GdP (Fm-3m): theory against experiment

### Density
| source | value | notes |
|---|---|---|
| PBE | 6.63 g/cm³ | calculated |
| PBEsol | 6.915 g/cm³ | calculated |
| r2SCAN | 6.6 g/cm³ | calculated |
| experiment | 6.668 g/cm³ | X-ray |

### Plasma energy
| source | value | notes |
|---|---|---|
| r2SCAN | 1.49 eV | calculated |
| experiment | 1.53 eV | rocksalt, single crystal, 298 K, free-carrier part, interband transitions subtracted, reflectivity |

### Lattice constant a
| source | value | notes |
|---|---|---|
| PBEsol | 5.654 Å | calculated |
| experiment | 5.709 Å | - |
| experiment | 5.729 Å | - |
| experiment | 5.723 Å | NaCl type |